Simulation summary

ordered Ga<sub>0.8</sub>Al<sub>0.2</sub>As<sub>0.6</sub>Sb<sub>0.4</sub> [No. 44], at p = 0.5 GPa | DFT (PBEsol) | volume 24.8 Å³/atom
LiCrTe<sub>2</sub> [No. 164], parallel (FM) spin order | DFT (PBEsol) | cell parameter a 3.987 Å | c-axis lattice parameter 6.450 Å | density 5.877 g/cc | average nearest-neighbor distance 2.767 Å [experiment: LiCrTe2 (P-3m1): a = 3.965, c = 6.545 Å (1.8 K, neutron powder diffraction)]
KZnP [P-6m2] | PET-MAD-S 1.6 (machine-learned potential) | bulk modulus K 44 GPa
ordered Cs<sub>0.5</sub>K<sub>0.5</sub>CuC<sub>2</sub> [No. 123], biaxially strained by +1.5% in the (001) plane | HSE06 hybrid DFT | calculated E<sub>g</sub>^dir 3.152 eV
A15 Nb3Al [Pm-3n], at 1.5 GPa | AM05 | volume 16.8 Å³/atom
Mg<sub>2</sub>MnCl<sub>6</sub> [No. 12], AFM stacking of FM (001) layers | rMS-RPBEl | magnetic moment 0.00 Bohr magnetons per atom
SbSeO [I4/mmm] | MACE-MPA-0 (machine-learned potential) | volume 20.0 Å³/atom
Zr<sub>2</sub>Rh [No. 139] | rSCAN | calculated band gap 0.00 eV [experiment: Zr2Rh (CuAl2 type): band gap = 0 eV (a metal, no gap)]
CaNiO3 [P63mc] | GW (G0W0@r²SCAN) | calculated E<sub>g</sub>^dir 3.272 eV
Ti5Mo4Al [P4/mmm] | BLYP (remark: doubtful: it includes the strain energy of another functional's geometry) | enthalpy of formation -0.16 eV atom⁻¹
KScHfTiO<sub>6</sub> [No. 216] | r2SCAN meta-GGA (remark: doubtful) | hole effective mass (harmonic mean over directions) 1.091 m0
Zr<sub>4</sub>TiC<sub>2</sub>Se [No. 187] | DFT-LDA (remark: doubtful: it includes the strain energy of another functional's geometry) | enthalpy of formation -0.84 eV atom⁻¹